Simulation summary

Q: What does r²SCAN give for Al₃MoTi₄ (I4/mmm) (remark: doubtful)?
A: The phonon-limited basal-plane resistivity at 300 K is 97.67 μΩ-cm, the ρc (phonon-limited, 300 K) is 98.43 μΩ-cm, the electron-phonon interaction constant lambda is 0.364 and the electron mean free path at 300 K is 2.620 nm.

Q: What does r²SCAN give for Ge2BiNbO6 (R3)?
A: The average electron effective mass is 1.88 m_e.

Q: What does WC give for Ag₅Al₃ (P4/mmm)?
A: The D(E) averaged from about 0.2 eV below to about 0.2 eV above EF is 0.278 states/eV per atom.

Q: What does optPBE-vdW give for CuSe₂Y (R-3m)?
A: The theoretical Eg is 1.58 eV.

Task: estimate the PBEsol result for CsI₆InRb₂ (R3).
Answer: average volume per atom 50.3 Å3/atom

Task: estimate the HSE12 result for SrMg4 (I4/m).
Answer: average volume per atom 28.3 Å3/atom
Measurements on SrMg4 (P63/mmc) find a volume of 30.15 Å³/atom (diffraction).

Q: What does WC give for CaGa₄Pt₂Sr (Amm2)?
A: The D(E) averaged from about 0.2 eV below to about 0.2 eV above EF is 0.433 states/eV per atom.

Task: estimate the PBEsol result for AsIn₆P₅ (P-4m2).
Answer: shear sound speed (polycrystalline) 2.521 km/s and Debye temperature derived from elastic moduli 283.4 K

Task: estimate the PET-OMAD-S+D3(BJ) (machine-learned potential) result for Cu₄S₄Zr (I-42m).
Answer: formation energy from the elements -0.65 eV per atom

Task: estimate the HSE06 result for Bi₄CdGa₄Te (R3m).
Answer: average volume per atom 32.6 Å3/atom

Q: What does SevenNet-0 (machine-learned potential) give for Cu₂Eu₂GeSi (P-6m2)?
A: The average volume per atom is 21.4 Å3/atom.

Q: What does HSE06 give for PbSSeSn₂Te (I4mm)?
A: The enthalpy of mixing ΔH_mix from the I4mm end members Pb₃SSeTe and Sn₃SSeTe is -9.376 meV per atom.